First-principles data

| formula | symmetry | case | functional | remark | result | expt. |
|---|---|---|---|---|---|---|
| BaSeS | Cmcm | 2D form, thickness 1 layer | HSE06+BSE | - | lowest direct exciton binding energy 1.101 eV; energy of the first bright exciton 2.132 eV | - |
| α-As | - | 2D form, thickness of 2 layers | G0W0+BSE | - | lowest direct exciton binding energy 0.337 eV; energy of the first bright exciton 2.439 eV | - |
| rubidium gold copper telluride Rb₂AuCuTe₂ | - | film with its surfaces parallel to the (100) planes, thickness ≈ 8 Å, indices referred to the ordered cell, K substituted for the outermost Rb | HSE06+BSE | - | lowest direct exciton binding energy 0.980 eV; energy of the first bright exciton 1.188 eV | - |
| PbGeI₄ | C2/m | 2D form, thickness 1 layer | HSE06+BSE | - | lowest direct exciton binding energy 0.841 eV; energy of the first bright exciton 2.700 eV | - |
| tin platinum selenide SnPt₂Se₆ | P3̄1m | 2D form, thickness 1 layer | HSE06+BSE | - | lowest direct exciton binding energy 0.672 eV; energy of the first bright exciton 1.798 eV | - |
| potassium scandium fluoride K₃ScF₆ | C2/m | - | G0W0+BSE | - | lowest direct exciton binding energy 3.151 eV; energy of the first bright exciton 7.623 eV; refractive index at 589 nm including excitonic effects 1.434 | - |
| barium iridium phosphide BaIrP | Cmce | (001) slab, 3.8 Å thick layer | HSE06+BSE | - | lowest direct exciton binding energy 0.648 eV; energy of the first bright exciton 0.662 eV | - |
| calcium fluoride CaF₂ | P4₂/mnm | - | HSE06+BSE | doubtful: differences from other cells or methods may come from unequal k-meshes, smearings or other settings | lowest direct exciton binding energy 1.522 eV; energy of the first bright exciton 7.667 eV | CaF2 (Fm-3m): exciton binding energy = 1 eV (single crystal, from exciton peak to conduction band bottom, spectra accuracy about 0.6 eV, X-ray emission/quantum yield spectra) |
| HfSeHBr | R3m | 2D form, thickness 1 layer | HSE06+BSE | - | lowest direct exciton binding energy 0.832 eV; energy of the first bright exciton 2.263 eV | - |
| cadmium arsenide CdAs₂ | P4₁2₁2 | (001) slab, 5.1 Å thick layer | HSE06+BSE | - | lowest direct exciton binding energy 0.752 eV; energy of the first bright exciton 1.336 eV | - |
| strontium tin fluoride SrSnF₆ | Immm | - | HSE06+BSE | - | lowest direct exciton binding energy 3.111 eV; energy of the first bright exciton 5.692 eV; refractive index at 589 nm including excitonic effects 1.384 | - |
| magnesium oxide MgO | - | - | HSE06+BSE | - | lowest direct exciton binding energy 0.676 eV; energy of the first bright exciton 6.075 eV; refractive index at 589 nm including excitonic effects 1.742 | exciton binding = 0.08 eV (by optical reflectance), refractive index = 1.74 (periclase, visible light) |
| CuAgB₂C₈N₈ | F4̄3m | - | G0W0+BSE | - | lowest direct exciton binding energy 1.726 eV; energy of the first bright exciton 3.539 eV; strong optical absorption onset E_onset at 10 μm⁻¹ 3.532 eV; reflectivity R(λ = 589 nm) 7.585 %; optical constant n at 589 nm 1.760 | - |
| PdGeSe₄ | P2/m | 2D form, thickness 1 layer | HSE06+BSE | - | lowest direct exciton binding energy 0.421 eV; energy of the first bright exciton 0.962 eV | - |
| ordered Ge₀.₂₅Si₀.₇₅ | Pmmn | (001) slab, 5.5 Å layer with hydrogen surface passivation | HSE06+BSE | - | lowest direct exciton binding energy 0.658 eV; energy of the first bright exciton 2.097 eV | - |
| tin bromide SnBr₂ | P3̄m1 | 2D form, thickness 1 layer | HSE06+BSE | - | lowest direct exciton binding energy 1.003 eV; energy of the first bright exciton 2.757 eV | - |
| CaTlSCl | R3m | sheet, 1 layer | HSE06+BSE | - | lowest direct exciton binding energy 1.277 eV; energy of the first bright exciton 2.718 eV | - |
| SiSe₂ | P4̄m2 | 2D form, thickness 1 layer | HSE06+BSE | - | lowest direct exciton binding energy 0.978 eV; energy of the first bright exciton 1.633 eV | - |
| InClBr2 | C2 | sheet, 1 layer | HSE06+BSE | - | lowest direct exciton binding energy 1.953 eV; energy of the first bright exciton 2.838 eV | - |
| BaTiAs₂O₈ | P3̄ | - | HSE06+BSE | - | lowest direct exciton binding energy 0.983 eV; energy of the first bright exciton 3.756 eV; strong optical absorption onset E_onset at 10 μm⁻¹ 3.902 eV; reflectivity R(λ = 589 nm) 12.33 %; optical constant n at 589 nm 2.082 | - |
| Cu₂SiS₂Se | Imm2 | (010) slab, 5.5 Å thick layer | HSE06+BSE | - | lowest direct exciton binding energy 0.685 eV; energy of the first bright exciton 0.997 eV | - |
| ordered MoSe₁.₇₅S₀.₂₅ | R3m | 2D form, thickness 1 layer | G0W0+BSE | - | lowest direct exciton binding energy 0.502 eV; energy of the first bright exciton 1.899 eV | - |
| NaLi3C2O6 | P-3m1 | - | G0W0+BSE | - | lowest direct exciton binding energy 1.946 eV; refractive index at 589 nm including excitonic effects 1.569 | - |
| calcium magnesium oxide CaMg₃O₁₂ | C2 | - | HSE06+BSE | - | lowest direct exciton binding energy 2.809 eV | - |
| KLiSeO4 | Imm2 | - | HSE06+BSE | - | lowest direct exciton binding energy 2.483 eV; refractive index at 589 nm including excitonic effects 1.584 | - |
| lead zinc telluride PbZnTe₂ | R3m | 2D form, thickness 1 layer | HSE06+BSE | - | lowest direct exciton binding energy 0.414 eV; energy of the first bright exciton 1.728 eV | - |
| lanthanum niobium oxide LaNbO₄ | Cmc2₁ | - | HSE06+BSE | doubtful | lowest direct exciton binding energy 0.531 eV; energy of the first bright exciton 4.250 eV; refractive index at 589 nm including excitonic effects 2.332 | LaNbO4 (fergusonite, C2/c): refractive index = 2.094 (single crystal, middle principal value) |
| cesium gold telluride CsAuTe | Pmma | (001) slab, 7.3 Å thick layer | HSE06+BSE | - | lowest direct exciton binding energy 0.951 eV | - |
| Na2GaF5 | C2/m | - | HSE06+BSE | - | lowest direct exciton binding energy 1.932 eV; energy of the first bright exciton 6.207 eV; refractive index at 589 nm including excitonic effects 1.427 | - |
| LiSbO₂ | P2₁/m | - | HSE06+BSE | - | lowest direct exciton binding energy 0.494 eV; energy of the first bright exciton 3.981 eV; refractive index at 589 nm including excitonic effects 2.245 | - |
| strontium carbide SrC₂ | C2/m | - | HSE06+BSE | - | lowest direct exciton binding energy 0.877 eV; refractive index at 589 nm including excitonic effects 1.950 | - |
| H₄Hg₂N₂BrCl | Pmm2 | - | HSE06+BSE | - | lowest direct exciton binding energy 0.491 eV; refractive index at 589 nm including excitonic effects 2.109 | - |